Calculations on 3R-tungsten diselenide (+1% biaxial strain in (0001), no Poisson relaxation) with HSE06+D3(BJ) yield a calculated smallest direct gap of 2.115 eV, an energy relative to the unstrained cell of 3.100 meV/atom and a mean in-plane stress, positive in tension of 2.730 GPa. When WSe2 (P63/mmc) is measured, the smallest direct gap is 1.69 eV (as the energy of the A exciton, extrapolated to 0 K, by reflectance contrast spectroscopy, on a flake 20 nm thick). Calculations on Cd3Mg2S4Se [R3m, rhombohedral] ((10-10) plane strained biaxially by +0.75%) with PBEsol+D3(BJ) yield a calculated smallest direct gap of 0.994 eV. Calculations on In2SnTe4S [P1] with r²SCAN (remark: doubtful: it relaxed to a cell whose proportions differ from the given one's by over 8%) yield a static permittivity of 12. Calculations on alpha-quartz germanium dioxide [P3121, trigonal] (+1.6% uniaxial deformation along [1-100]) with PBEsol+D3 yield a calculated band gap of 3.5 eV. When unstrained GeO2 (hexagonal, quartz type, P3121) is measured, the band gap is 6.6 eV. Calculations on NbCu5 [F-43m] with MACE-MPA-0 (machine-learned potential) yield a shear modulus (Hill average) of 57.71 GPa, a Young's modulus (Hill average) of 152.9 GPa, an elastic constant C11 of 207.2 GPa, an elastic constant C12 of 115.0 GPa, an elastic constant C44 of 67.09 GPa and a Poisson's ratio (Hill average) of 0.325. Calculations on Ag2B2TeS2Se [C2] with PBEsol yield a lowest optical phonon at the zone centre (negative if imaginary) of 48.90 cm⁻¹, a mean electronic relative permittivity of 10.21 and a long-wavelength refractive index (mean over directions) of 3.195. With HSE06, we obtain for CN2Ta3 [Amm2, orthorhombic] an energy of formation of -1.0 eV/atom. Calculations on ordered Ba0.25Sr1.75Au [P3m1, trigonal] with SevenNet-l3i5 (machine-learned potential) yield a bulk modulus of 22 GPa. Calculations on Cd2GeSiSr2 [P4mm, tetragonal] (fixed Sr2Mg2SiGe cell) with HSE06 yield a density of states within about 0.2 eV of the Fermi level of 0.160 states/eV per atom. With AM05, we obtain for Cl6KLiPd [P312, trigonal] (remark: doubtful: it includes the strain energy of another functional's geometry) an energy of formation of -1.0 eV/atom. Calculations on As2Ca2Sr [P-3m1, trigonal] with r2SCAN+D3(BJ)-ATM yield a calculated smallest direct gap of 2.295 eV. With optB88-vdW, we obtain for ordered Sc2Se0.5Te2.5 [R-3m, rhombohedral] a calculated band gap of 0.2 eV. Calculations on Ag3CsK2Sb2 [R-3m, rhombohedral] with PBEsol yield a volume of 31 Å³/atom. Calculations on Mg2O5Te [Cmcm, orthorhombic] with SevenNet-0 (machine-learned potential) (remark: without LO-TO splitting) yield a top optical phonon of 813 cm-1. Calculations on AsKZn [P63/mmc, hexagonal] with GAM yield an energy of formation of -0.3 eV/atom. With PBEsol, we obtain for CaO6Pb2Ru [R-3, rhombohedral] a lowest optical phonon at the zone centre (negative if imaginary) of 67.21 cm⁻¹. With rev-vdW-DF2, we obtain for Ti4W [I4/m, tetragonal] a density of states within about 0.2 eV of the Fermi level of 1.611 states/eV per atom. With LDA, we obtain for Ag3HfTi2 [P4/mmm, tetragonal] (fixed HfTi2Zn3 cell) a net moment of 0.1 μB/atom. Calculations on MgO6Pt3 [Cmmm, orthorhombic] with LDA (remark: doubtful: it includes the strain energy of another functional's geometry) yield an energy of formation of -1.3 eV/atom. Calculations on δ′-NbN [P63/mmc] with PBEsol yield a density of states within about 0.2 eV of the Fermi level of 0.205 states/eV per atom, a mean Fermi velocity of 4.725 10⁵ m/s, a Drude plasma energy (mean over directions) of 3.470 eV, a Drude plasma energy (in the basal plane) of 3.247 eV, a Drude plasma energy (along c) of 3.877 eV and a resistivity times mean free path, ρλ (mean over directions) of 20.74 10⁻¹⁶ Ω m². Measurements on NbN (Fm-3m) find a plasma energy of 8.89 eV (film, Drude-Lorentz fit to a published dielectric function). With r2SCAN+D3(BJ)-ATM, we obtain for Be7CdS5Se3 [P3m1, trigonal] (remark: doubtful: it includes the strain energy of another functional's geometry) an energy of formation of -1.0 eV/atom. With PBEsol, we obtain for OSrTeZn [P63mc, hexagonal] ((10-10) plane strained biaxially by +1.5%) a volume of 23 Å³/atom. Calculations on FInO3Se [P21/m, monoclinic] with HSE06 yield a calculated smallest direct gap of 5.273 eV. With rVV10, we obtain for SeTe3WZr [P3m1, trigonal] a volume of 28 Å³/atom.